Simulation summary

amorphous Si40O40N18C10H14 cell representing SiOCN with 11 at.% H, reaction Si-O + H2 → Si-H + H-O of one molecule with one Si-O bond, at one 1.63 Å bond picked as typical, with the attacked Si bonded to 2 O, 1 N and 1 C, and the leaving O to 2 Si at an angle of 126° to the bond, with the molecule beside it, before it reacts by r2SCAN+rVV10 (remark: the glass is a bond-switching model) => Bader charge on the attacked Si atom 3.05 e, Bader charge q(O) of the leaving atom -1.64 e, AIM charge on the attacking hydrogen atom from the reactant molecule -0.02 e, Bader effective charge of the H atom that undergoes transfer 0.03 e
cubic Al (No. 225), Ge at a substitutional site by GGA-PBEsol (remark: this method missed its lab check) => principal value of the isotropic elastic dipole tensor, P (positive = expansive) 0.9 eV
Te-alloyed anatase TiO2 with 4 Te on the Ti sublattice per 8 formula units, SG P1, 1 SQS cell, unstressed, ideal-anatase axes a ≤ b by r2SCAN+rVV10 (remark: not checked against measurements; the anatase cell is partly reconstructed; functionals give different forms of the anatase cell) => lattice parameter along the a axis 3.632 angstrom, b-axis lattice constant 3.938 angstrom, unit-cell edge length c 11.572 angstrom, formula unit volume Vfu 40.89 Å³, maximum absolute deviation of the lattice angles α, β, γ from 90° 7.9 deg
orthorhombic KAu4Sn6 (No. 70), cell setting with a < b < c by r2SCAN meta-GGA => unit-cell edge length a 8.819 angstrom, b lattice parameter 10.100 angstrom, cell parameter along the c axis 24.397 angstrom [measured: a = 8.709, b = 10.028, c = 24.157 Å (293 K, diffraction, on the paper's own axes)]
gaseous Ga(CF3)3, name: tris(trifluoromethyl)gallium by binary-encounter-Bethe (BEB) theory on Hartree-Fock orbitals with an ωB97M-V threshold (remark: not checked against measurements) => total EI cross section (12 eV) 0.0280 Å², total EI cross section (15 eV) 0.374 Å², total EI cross section (20 eV) 1.22 Å², total EI cross section (30 eV) 5.16 Å², total EI cross section (50 eV) 10.4 Å², total EI cross section (70 eV) 13.0 Å²
non-crystalline InGaZnO4 formed by cooling at 3 kelvin per picosecond, Ga atom (with a share of the trapped electrons; neighbours O at 1.88, 1.93 and 1.96 Å; nearest metal Zn at 2.66 Å; 1.68 Å from the defect) at an O vacancy (charge 0; the missing O was bonded to 1 Ga and 2 Zn; nearest metals Zn at 1.5 Å, Ga at 1.7 Å, Zn at 1.9 Å, Zn at 3.2 Å and Zn at 3.5 Å) by HSE06 on r2SCAN geometries (remark: such values missed their lab check; a learned potential made the glass) => ⁷¹Ga NMR quadrupolar coupling parameter C_Q -23.3 MHz, electric-field-gradient (EFG) asymmetry η 0.47
Zr(NEtMe)4 adsorbed on bare Ru(0001), molecularly adsorbed at 0.63 per nm² by r2SCAN+rVV10 => surface distortion energy 0.58 eV, adsorbate distortion energy 1.52 eV, interaction term of the adsorption energy, with adsorbate and surface in their deformed geometries -6.25 eV, nonlocal correlation contribution to the adsorption energy (dispersion) -1.75 eV
the gas-phase ligand exchange SiH2Cl2 + SiH2Cl2 → SiHCl3 + SiH3Cl by PW6B95-D3(BJ)//ωB97X-D3(BJ) (remark: not checked against measurements) => enthalpy barrier at 298 K with respect to the free reactants on the singlet potential energy surface 158.1 kJ/mol
amorphous indium-gallium oxide (2:1 In:Ga), O atom (bonded to 1 In and 2 Ga; 2.89 Å from the defect) at interstitial H (charge -1; as H on metal; nearest metals Ga at 1.5 Å, Ga at 2.6 Å, Ga at 2.9 Å, In at 2.9 Å and In at 3.3 Å) by HSE06 on r2SCAN geometries (remark: such values missed their lab check; a learned potential made the glass; usually not the lowest form at this charge; includes a lasting rearrangement of the glass) => oxygen-17 quadrupolar coupling C_Q 6.22 MHz
CH3CH2CH2C(ads) on CoSi2(111) with Si termination by rev-vdW-DF2 (remark: this method missed its lab check) => formation energy relative to CH4(g) and H2(g) 3.49 eV
Ga in place of one Sc atom 4.9 Å below the Al/Sc-terminated Al3Sc(111) surface by rev-vdW-DF2 (remark: this method missed its lab check on pure metals) => substitutional impurity formation energy (μ_Ga set by gaseous GaH3 minus 3/2 H2, μ_Sc by bulk solid Sc) 1.27 eV
tetragonal SrAg2Si2 (No. 139) by r2SCAN meta-GGA => unit-cell edge length a 4.386 angstrom, cell parameter along the c axis 10.497 angstrom [measured: a = 4.38, c = 10.48 Å (diffraction)]
the hcp Ru(0001) / 3.5 O atoms per nm² / fcc Rh(111) junction, listed from the bottom up, strained by up to 0.3%, close-packed rows parallel by GGA-PBEsol (remark: the same calculation in r2SCAN missed its lab check; an idealized interface; the parted faces rebuild; a lower structure may exist) => minimum work of separation 3.61 J/m2
Mo(N(CH3)2)4/N2O thermal ALD process for Mo on Mo(110), doses: 10 Pa for 2 s then 100 Pa for 10 s, with 5 s purges by a mean-field microkinetic model on optB88-vdW//rev-vdW-DF2 (worse than guessing on published processes) (remark: this model missed its lab check; the model has no sink for the precursor's carbon, so any that stays limits growth; saturation is unsure, as dense layers rebuild the surface; no growth of Mo, with solid MoO2 favoured; that may be false, as this functional puts deposition too far uphill) => net number of Mo atoms deposited per unit area per cycle at 100 °C 0.00 atoms/nm², net number of Mo atoms deposited per unit area per cycle at 200 °C 0.00 atoms/nm², net number of Mo atoms deposited per unit area per cycle at 300 °C 0.00 atoms/nm², net number of Mo atoms deposited per unit area per cycle at 400 °C 0.00 atoms/nm²
the gas-phase ligand exchange Cu(hfac)(vtms) + AlH3 → CuH(vtms) + AlH2(hfac), hfac: hexafluoroacetylacetonate, vtms: vinyltrimethylsilane, SiC5H12 by ωB97X-D3(BJ) => Cu–H internuclear separation for the new bond in the first-listed product 1.53 angstrom, Cu-H Mayer BO (bond formed, product 1) 0.97, charge on Cu in the first product from Hirshfeld population analysis 0.21 e, length of the new aluminum–oxygen bond in the second reaction product 1.87 angstrom, Mayer bond index for the Al-O bond formed in the second product 1.28, Hirshfeld atomic charge of Al in the second reaction product 0.45 e
free pair of neutral tantalum and bismuth atoms, lowest-energy state found, with respect to the isolated atoms by scalar-relativistic r2SCAN (remark: not checked against measurements; lacks spin-orbit coupling, which matters here) => interaction potential at an internuclear distance of 1.2 Å 150.2 eV, interaction potential at an internuclear distance of 1.3 Å 99.86 eV, interaction potential at an internuclear distance of 1.4 Å 66.31 eV, interaction potential at an internuclear distance of 1.5 Å 43.95 eV, interaction potential at an internuclear distance of 1.6 Å 28.93 eV, interaction potential at an internuclear distance of 1.8 Å 11.45 eV
Rh_Ru in a-Ru50Zr50, unweighted average over sites by RPBE on r2SCAN geometries (remark: not checked against measurements; a learned potential made the glass) => substitutional defect formation energy (bulk Rh and bulk Ru reservoirs) -0.73 eV
molecular O2 interstitial defect in amorphous InGaO (In/Ga = 1/1), charge state 0, triplet O2, neither O atom bonded to a metal by r2SCAN meta-GGA (remark: a learned potential made the glass) => oxygen–oxygen bond length 1.204 angstrom, maximum harmonic wavenumber ν̃_max of the defect atoms, host held fixed 1583 cm-1, ⟨q_Bader⟩ of those O atoms -0.04 e
an isolated pair of neutral P and Ru atoms, lowest electronic state found, relative to the separate atoms by scalar-relativistic CCSD(T) (remark: not checked against measurements) => interaction potential at an internuclear distance of 1.8 Å -2.420 eV, interaction potential at an internuclear distance of 2 Å -3.008 eV
crystalline YF3 (Pnma), etch reaction YF3(s) + HCOOH(g) → YF2(HCOO)(g) + HF(g) by ωB97M-V//r2SCAN+rVV10 (remark: only r2SCAN+rVV10 has a lab check's verdict) => overall reaction energy, normalized per atom removed 4.41 eV
complexation equilibrium [Cd(H2O)7]²⁺ + C5H7O2⁻ ⇌ [Cd(C5H7O2)(H2O)4]⁺ + 3 H2O in water, ligand, in any protonation state: acetylacetonate by r2SCAN-D4/SMD//B3LYP-D4 with 12 explicit outer waters (remark: the same calculation in ωB97M-V/SMD missed its lab check; the method's mean absolute error on like measurements is 1.9 log units) => common logarithm of the equilibrium binding constant at 25 °C 6.0
gaseous ZnH(iPr), name: hydrido(isopropyl)zinc by PBE0-D3(BJ)//ωB97X-D3(BJ) (remark: not checked against measurements) => vertical IE 8.79 eV, adiabatic ionization energy 8.16 eV
orthorhombic LuNiSn4 (No. 65), structure optimized with r2SCAN, axes chosen so that b > c > a by r2SCAN meta-GGA => average carrier speed at the Fermi level 7.54 ×10⁵ m/s
gaseous Ti(O2CtBu)3(OtBu), from the crystal with space group P21, 2 formula units per primitive cell by rev-vdW-DF2 => μ 1.00 D, d_avg(Ti–O) 2.060 angstrom